Computed values

Sn2HfF8 (space group No. 12) by r2SCAN+rVV10 => formation energy -3.16 eV/atom
HfAsTe (space group No. 71) by r2SCAN+D4 => volume 23.2 Å³/atom
FeO (space group No. 15) by HSE => computed band gap 2.00 eV
Li2PbGeS4 (space group I-42m) by derived from r2SCAN and from the RPA on formation and cohesion (on r2SCAN's orbitals) => excess of the RPA's formation energy over the functional's -0.02 eV per atom
Ni8La16O33 (space group No. 82) by r²SCAN => volume 13.3 Å³/atom
ZrPbO4 (space group No. 13) by GGA-PBEsol => shear modulus 56 GPa, Young's modulus 149 GPa
RhPuB4 (space group No. 65) by r²SCAN => largest atomic moment 4.33 μB, magnetisation 0.00 T, size of the spin polarisation at Fermi level 0.00 %, lead of parallel spins over the best other order -53 meV per magnetic atom
BeZnTe2 (space group No. 115) by G0W0 from r2SCAN => computed excess of the least direct gap over the band gap by G0W0, before the exciton 0.26 eV
V3ZrC (space group No. 62) by r²SCAN => volume 13.0 Å³/atom
MnCuGa (space group Imma), (112) surface by r²SCAN => surface energy 1.43 J/m2
Na3BS3 (space group No. 15) by HSE => computed least direct gap 3.77 eV
MgCN2 (space group No. 166) by derived from AFQMC on cohesion (with the RPA's size correction) => correlation contribution to the cohesive energy 2.03 eV per atom
YAl (space group Pm-3m), (110) surface by r²SCAN => work function 3.38 eV
Cu6Sr2P5 (space group No. 139), (105) surface plane by GGA-PBEsol => surface energy 0.78 J/m2
Ga9Ru5Sm2 (space group No. 139), (101) surface plane by r²SCAN => surface energy 1.70 J/m2
TiZrC (space group No. 12) by PBEsol+DMFT at 600 K with a fixed double counting, paramagnetic => paramagnet's gap by DMFT 0.0 eV, mass enhancement by DMFT 1.10, electronic heat capacity coefficient γ by DMFT, per formula unit 5.1 mJ/(mol K²), largest instantaneous local moment along one axis by DMFT 1.56 μB, paramagnet's largest lasting local moment along one axis by DMFT 0.10 μB
SnCdP2 chalcopyrite by HSE06, with r2SCAN's spin-orbit correction => computed band gap in the cell 1.16 eV; vs measured: band gap 1.17 eV (chalcopyrite, direct, lowest interband transition A)
orthorhombic Ti2La2O7 (space group No. 36) by r²SCAN => volume 12.7 Å³/atom; vs measured: Ti2La2O7 (P21): volume 12.65 Å³/atom (diffraction)
RhPrGe3 (space group No. 107), (100) surface plane by r²SCAN => work function 4.07 eV
ZnSrSi (space group No. 194) by r2SCAN+rVV10 => density 4.24 g/cm³, energy above competing phases -58 meV/atom, cohesive energy 3.33 eV/atom, states at Fermi level 0.18 per eV per atom; vs measured: density 4.13 g/cm³ (Ni2In type, direct density measurement)
Al4SrBaO8 (space group No. 4) by r²SCAN => volume 14.3 Å³/atom
RuCdBa2O6 (space group No. 12) by PBEsol+DMFT at 600 K => magnetic ions' share of the states at the poorer edge of the gap by DMFT, taken as 0 if there is no gap or a wide band sets it 0.00 %
NiAg3F6 (space group No. 14) by r2SCAN+U => bulk modulus 78 GPa
Th3P4-type Th3As4 by the RPA on the volume (on r2SCAN's orbitals) => volume by the RPA 24.96 Å³ per atom
CdCu2SiTeS3 (space group No. 8), (111) surface plane by r²SCAN => surface energy 0.41 J/m2
MgMnTe2 (space group I-42d) by r²SCAN => density 4.25 g/cm³, energy above competing phases 14 meV/atom, cohesive energy 3.19 eV/atom
SiTeS (space group No. 14) by HSE => computed least direct gap 2.75 eV
CoAgF5 (space group No. 15) by HSE => formation energy -1.80 eV/atom
Sn2In2CuAgS8 (space group No. 44) by r²SCAN => bulk modulus 74 GPa
C15 Os2La (space group No. 227) by revTPSS => density 15.31 g/cm³, states at Fermi level 1.13 per eV per atom
Hf4C2O (space group No. 12) by the RPA on the bulk modulus (on r2SCAN's orbitals) => bulk modulus by the RPA 198 GPa
Ba2V3O9H (space group No. 11) by r2SCAN+U => net magnetic moment 0.00 μB/atom